trigonal WRu2 (space group P-3m1)
functional: PET-OMat-S (machine-learned potential)
C44: 58.41 GPa
Hill-averaged Poisson ratio: 0.387
longitudinal wave velocity of the polycrystalline aggregate: 5.046 km/s
aggregate shear-wave velocity VS: 2.167 km/s
θD from the mean sound velocity: 296.3 K

fcc titanium
functional: rev-vdW-DF2
C44: 55.71 GPa

tetragonal niobium arsenide (space group I41md), on the lattice of NbP
functional: SevenNet-l3i5 (machine-learned potential)
C44: 75.19 GPa
Hill-averaged Poisson ratio: 0.369
longitudinal wave velocity of the polycrystalline aggregate: 6.745 km/s
aggregate shear-wave velocity VS: 3.073 km/s
θD from the mean sound velocity: 408.2 K
observed: unstrained NbAs (Weyl semimetal phase, I41md): Debye temperature 450 K (single crystal, calorimetric, thermal relaxation calorimetry)

tetragonal HfW2VN2 (space group P4mm)
functional: SevenNet-0 (machine-learned potential)
C44: 84.34 GPa
Hill-averaged Poisson ratio: 0.359
longitudinal wave velocity of the polycrystalline aggregate: 5.451 km/s
aggregate shear-wave velocity VS: 2.559 km/s
θD from the mean sound velocity: 372.1 K

trigonal Zn3S2Te (space group P3m1)
functional: PET-OMAD-S (machine-learned potential)
C44: 24.56 GPa
Hill-averaged Poisson ratio: 0.298
longitudinal wave velocity of the polycrystalline aggregate: 4.584 km/s
aggregate shear-wave velocity VS: 2.461 km/s
θD from the mean sound velocity: 292.0 K

hexagonal ZrCrN2 (space group P-6m2)
functional: MACE-MPA-0 (machine-learned potential)
C44: 41.62 GPa
Hill-averaged Poisson ratio: 0.315
longitudinal wave velocity of the polycrystalline aggregate: 6.833 km/s
aggregate shear-wave velocity VS: 3.554 km/s
θD from the mean sound velocity: 540.9 K

trigonal CrTiVN3 (space group P-3m1)
functional: PET-OMat-S (machine-learned potential)
C44: 159.1 GPa
Hill-averaged Poisson ratio: 0.279
longitudinal wave velocity of the polycrystalline aggregate: 8.484 km/s
aggregate shear-wave velocity VS: 4.697 km/s
θD from the mean sound velocity: 748.1 K

tetragonal Ca2SrPBi (space group P4/mmm)
functional: MACE-MPA-0 (machine-learned potential)
C44: 0.59 GPa
Hill-averaged Poisson ratio: 0.380
longitudinal wave velocity of the polycrystalline aggregate: 3.088 km/s
aggregate shear-wave velocity VS: 1.361 km/s
θD from the mean sound velocity: 143.6 K